1. tetragonal PdS: OFR2 calculated band gap 0.07 eV [observed: band gap 1.6 eV]
2. cubic Cs2KMnF6: HSE06 net magnetic moment 0.40 μB per atom
3. CdSiP2 (I-42d): revPBE+D3 (remark: without LO-TO splitting) highest zone-center phonon frequency 502 cm⁻¹
4. T′-Nd2CuO4 (I4/mmm): r2SCAN+rVV10 (remark: the highest polar mode's) TO phonon at Γ 516 cm⁻¹
5. tetragonal Hf2Au (I4/mmm): PET-OMATPES (a learned potential that was trained on r2SCAN), at its own relaxed structure and not DFT's formation energy -0.47 eV per atom
6. orthorhombic IrGe (Pnma): HSE06+D3 lattice constant a 5.610 Å, lattice constant b 3.301 Å, lattice constant c 6.363 Å [observed: a = 5.6, b = 3.494, c = 6.287 Å (295 K, powder X-ray diffraction, on the paper's own axes)]
7. tetragonal Cu3SbSe4 (I-42m): rVV10 bulk modulus 59 GPa
8. wurtzite CdS, structure relaxed with r2SCAN+rVV10: G0W0 from HSE06 calculated band gap 2.75 eV [observed: band gap 2.58 eV (wurtzite, exciton reflectance)]
9. monoclinic Y2Mo4O15 (P2_1/c): SCAN lattice constant a 6.788 Å, lattice constant b 9.586 Å, lattice constant c 10.560 Å, cell angle β 105.26 degrees [observed: a = 6.811, b = 9.583, c = 10.512 Å (monoclinic, single crystal, 293 K, single-crystal X-ray diffraction, on the paper's own axes)]
10. Ba2ZnV2O8 (P21/c): LDA lattice constant a 7.720 Å, lattice constant b 15.820 Å, lattice constant c 6.070 Å, cell angle β 90.42 degrees
11. epsilon-FeSi: B3LYP lattice constant a 4.543 Å [observed: a = 4.489 Å (cubic)]
12. defect chalcopyrite ZnGa2Se4 (I-4), structure from r2SCAN relaxation: HSE06 with spin-orbit coupling calculated least direct gap 2.37 eV [observed: band gap 2.2 eV (defect chalcopyrite, 298 K, approximate)]
13. colquiriite LiCaAlF6: LDA elastic constant C33 118 GPa, elastic constant C44 58.4 GPa, elastic constant C66 39.8 GPa
14. kamiokite (Fe2Mo3O8): r2SCANh formation energy -1.94 eV per atom
15. hexagonal Bi2Ge3O9 (P6_3/m): B3LYP volume 16.1 Å³ per atom [observed: volume 14.86 Å³/atom (diffraction)]
16. B2 ScRu: BLYP lattice constant a 3.250 Å [observed: a = 3.203 Å (experimental lattice constant quoted from earlier work)]
17. tetragonal U3Si (I4/mcm): vdW-DF3-opt2 lattice constant a 5.969 Å, lattice constant c 8.519 Å [observed: a = 6.029, c = 8.687 Å (D0c type)]
18. Heusler Co2VGa: HSEsol net magnetic moment 0.50 μB per atom [observed: saturation moment per atom 0.487 μB (L2_1)]
19. hexagonal Ti5Si3 (P6_3/mcm): r2SCAN+rVV10 cohesive energy 5.70 eV per atom
20. Ba2TbNbO6 (I4/m): RPBE electronic permittivity 4.79
21. cubic double perovskite Ba2MgWO6: BLYP static dielectric constant 27.6 [observed: static permittivity 19 (complex perovskite, at microwave frequency)]
22. Er2CdS4 (Fd-3m): r2SCAN+D4 lattice constant a 11.121 Å [observed: a = 11.1 Å (experimental value from ICSD)]
23. monoclinic Ba2TiO4 (P2_1/c): PET-OMat (a learned potential that was trained on PBE), at its own relaxed structure and not DFT's formation energy -3.00 eV per atom [observed: formation enthalpy -2243 kJ/mol]
24. tetragonal PdSn2 (I4_1/acd): r2SCAN+D3 formation energy -0.36 eV per atom [observed: formation enthalpy -150 kJ/mol (at 300 K, by direct drop calorimetry)]
25. orthorhombic CuGeO3 (Pmma): HSEsol volume 12.0 Å³ per atom [observed: volume 11.98 Å³/atom (diffraction)]
26. Bi2MnTe4 (R-3m): rVV10 bulk modulus 35 GPa
27. zinc-blende InSb (F-43m): r2SCANh TO phonon at Γ 178 cm⁻¹ [observed: zone-centre TO phonon 5.21 THz (single crystal, 298 K)]
28. cubic Cs2AgBiBr6 (Fm-3m): revPBE+D3 (remark: without LO-TO splitting) highest zone-center phonon frequency 171 cm⁻¹ [observed: highest zone-centre phonon 177.3 cm⁻¹ (single crystal, multi-wavelength Raman spectroscopy)]
29. monoclinic NiWO4 (P2/c): HSE06, corrected for spin-orbit coupling calculated band gap 4.05 eV [observed: band gap 2.97 eV (wolframite)]
30. spinel Sn3N4 (Fd-3m): revPBE elastic constant C33 231 GPa, elastic constant C44 121 GPa, elastic constant C66 121 GPa
31. braunite (Mn7SiO12): HSEsol formation energy -2.18 eV per atom [observed: formation enthalpy -4261 kJ/mol (braunite, powder, 298.15 K, phase equilibrium with third-law analysis)]
32. cubic BaB6 (Pm-3m): vdW-DF-cx bulk modulus 149 GPa